First-principles data

crystal	space group	case	functional	remark	result	measured
BeN2H4	I-42d	-	BSE on r2SCAN	-	Be K-edge XLD 4.9 Mb; energy of the first Be K-edge peak below the conduction band minimum (BSE) -3.6 eV	-
RuAsTe	P21/c	-	r²SCAN	without LO-TO splitting	top zone-centre optical mode 294 1/cm	-
K3Na3(NO2)Br5	P1	compare: mixture	LDA against the same mixture	-	E(compound) − E(competing-phase mixture) in DFT-LDA 37 meV atom⁻¹	-
In2S3	Fddd	-	r2SCAN+rVV10	without LO-TO splitting	top zone-centre optical mode 312 1/cm	In2S3 (beta, I41/amd): highest zone-centre phonon = 368 cm⁻¹ (300 K, Raman)